First-principles data

We ran PET-OMAD-S (machine-learned potential) on trigonal ScInN2 in P-3m1 (remark: without LO-TO splitting) and found that its highest Γ-point phonon frequency is 630 cm^-1. We ran PET-OMat-S+D3(BJ) (machine-learned potential) on 2H-WSe2 in P63/mmc (-3.6% biaxial strain in the (0001) plane, other dimensions held) (remark: without LO-TO splitting) and found that its highest Γ-point phonon frequency is 315 cm^-1. Experiment gives unstrained WSe2 (P63/mmc) a highest zone-centre phonon of 310 cm⁻¹ (resonant Raman scattering). We ran MACE-MPA-0 (machine-learned potential) on orthorhombic Mg2CuO3 in Immm (remark: without LO-TO splitting) and found that its highest Γ-point phonon frequency is 450 cm^-1. When tetragonal Sn3S2Se in I4/mmm (fixed Pb3S2Se cell) is calculated with PET-OMat-S (machine-learned potential) (remark: without LO-TO splitting), the highest Γ-point phonon frequency is 153 cm^-1. We ran PW91 on hexagonal PbGe2C in P-6m2 (remark: doubtful: differences from other cells or methods may come from unequal k-meshes, smearings or other settings; without LO-TO splitting) and found that its highest Γ-point phonon frequency is 570 cm^-1. We ran DFT (r2SCAN) on tetragonal HfZrO4 in P-4m2 (+4.5% [001]/[110] shear strain) (remark: without LO-TO splitting) and found that its highest Γ-point phonon frequency is 669 cm^-1. When orthorhombic SrY2CoO5 in Immm is calculated with DFT-PBEsol (remark: without LO-TO splitting), the highest Γ-point phonon frequency is 847 cm^-1. When rhombohedral Nb4WSi5 in R-3m is calculated with PET-MAD-S 1.6 (machine-learned potential) (remark: without LO-TO splitting), the highest Γ-point phonon frequency is 382 cm^-1. When Se in P3121 is calculated with PET-OMat-S+D3(BJ) (machine-learned potential) (remark: without LO-TO splitting), the highest Γ-point phonon frequency is 207 cm^-1. Experimentally, Se (P3121) has a highest zone-centre phonon of 237 cm⁻¹ (trigonal selenium, single crystal, A1, Raman). We ran DFT-PBEsol on tetragonal SrCaSn2O6 in P4/mmm (remark: without LO-TO splitting) and found that its highest Γ-point phonon frequency is 786 cm^-1. We ran MACE-MPA-0 (machine-learned potential) on monoclinic RuNiSi2 in P21 (-3% [001] uniaxial strain) (remark: without LO-TO splitting) and found that its highest Γ-point phonon frequency is 382 cm^-1. When rhombohedral Al2CS in R3m (+0.5% [1-100] uniaxial strain) is calculated with DFT-PBE (remark: without LO-TO splitting), the highest Γ-point phonon frequency is 718 cm^-1.